Simulation summary

hexagonal KAuBr2 (space group No. 194) by PBEsol => static permittivity 4.0
orthorhombic La2In2O2Se3S (space group No. 26) by HSE06 => calculated band gap 1.84 eV
hexagonal RbYS2 (space group No. 194) by HSE06+BSE => binding energy of the lowest direct exciton 0.589 eV, energy of the lowest bright exciton 3.525 eV, refractive index at 589 nm with excitons 2.384
BCT-ZnO by SOGGA => volume 12.3 Å³/atom; vs experimental value: ZnO (P63mc): volume 11.80 Å³/atom (diffraction)
D03 Cu3Al, uniaxial strain ε = -1% along [001] by HSE06 => density of states within about 0.2 eV of the Fermi level 0.221 states/eV per atom, mean Fermi velocity 14.38 10⁵ m/s
cubic Sc2RuAl (space group No. 225) by vdW-DF3-opt1 => calculated band gap 0.00 eV
monoclinic K2NiF2Br2 (space group No. 12) by HSE06 (remark: doubtful: two programs disagree under PBEsol) => lattice constant b 3.938 Å
AuCoPd2As2 (space group P-4m2) by HISS (remark: doubtful) => volume 16.4 Å³/atom